* Ga3PAsSb (P3m1): SevenNet-l3i5 (machine-learned potential) bulk modulus K 60 GPa
* SiGe (R-3m): GFN1-xTB (tight binding) bulk modulus K 76 GPa
* Ba2SrSn3O9 (P-3m1): SevenNet-l3i5 (machine-learned potential) bulk modulus K 140 GPa
* copper: DFT-LDA bulk modulus K 189 GPa [expt.: bulk modulus 140 GPa (fcc)]
* t-tellurium: DFT-LDA bulk modulus K 42 GPa [expt.: bulk modulus 23.3 GPa (298 K)]
* zirconium nitride (#225), same cell size and shape as InN: DFT (PBE) bulk modulus K 181 GPa [expt.: unstrained ZrN (Fm-3m): bulk modulus 248 GPa]
* Sc4In3N7 (#160): PET-OMAD-S (machine-learned potential) bulk modulus K 188 GPa
* Ga4TeSeS2 (#156): rVV10 bulk modulus K 32 GPa
* silver: CHGNet 0.3.0 (machine-learned potential) bulk modulus K 74 GPa [expt.: bulk modulus 100.7 GPa (300 K)]
* MgGeN2 (R3m): DFT-LDA bulk modulus K 144 GPa
* In4AlP5 (R3m): GFN1-xTB (tight binding) bulk modulus K 68 GPa
* Ir2NiRhAl8 (#21): MACE-MPA-0 (machine-learned potential) bulk modulus K 71 GPa
* Sn2Ge3Si3 (P3m1): DFT-LDA bulk modulus K 70 GPa
* tetragonal BiOCl (P4/nmm): PBE+D3(BJ) bulk modulus K 59 GPa [expt.: BiOCl (P4/nmm): bulk modulus 54 GPa (nanostructure, high-pressure X-ray diffraction)]
* PbGeSi4N8 (#6): DFT (PBE) bulk modulus K 155 GPa
* SnC9Si6 (#156): PET-MAD-S 1.6 (machine-learned potential) bulk modulus K 167 GPa
* B2 ruthenium aluminide (#221): AM05 bulk modulus K 223 GPa [expt.: bulk modulus 208 GPa]
* Al7As3Sb4 (Cm): PET-OMAD-S (machine-learned potential) bulk modulus K 56 GPa
* MgZn5STe5 (#156): PET-MAD-S 1.6 (machine-learned potential) bulk modulus K 47 GPa
* ordered NiGe0.25Si0.75 (#6): PET-OMat-S (machine-learned potential) bulk modulus K 156 GPa
* MnPtGe (#194): PET-OMat-S (machine-learned potential) bulk modulus K 108 GPa
* K2ZrWSe6 (#123): PET-MAD-S 1.6 (machine-learned potential) bulk modulus K 61 GPa
* YScAlN3 (#156): PET-MAD-S 1.6+D3(BJ) (machine-learned potential) bulk modulus K 193 GPa
* YScInN3 (#44): DFT (PBEsol) bulk modulus K 182 GPa
* CrCoB2 (#31): SevenNet-l3i5 (machine-learned potential) bulk modulus K 249 GPa
* Sr2MnVO6 (#123): DFT (PBEsol) bulk modulus K 178 GPa
* cadmium chloride (#58): DFT (PBEsol) bulk modulus K 33 GPa
* Ru2WVO8 (#65): SevenNet-l3i5 (machine-learned potential) bulk modulus K 225 GPa
* KC (Immm): PET-OMAD-S (machine-learned potential) bulk modulus K 19 GPa
* Mn2AlGa2 (Cmmm): MACE-MPA-0 (machine-learned potential) bulk modulus K 101 GPa
* ordered Sc0.5In0.5N (#123): SevenNet-0 (machine-learned potential) bulk modulus K 185 GPa
* W (Im-3m): DFT (PBEsol) bulk modulus K 326 GPa [expt.: bulk modulus 310 GPa (bcc, 298 K)]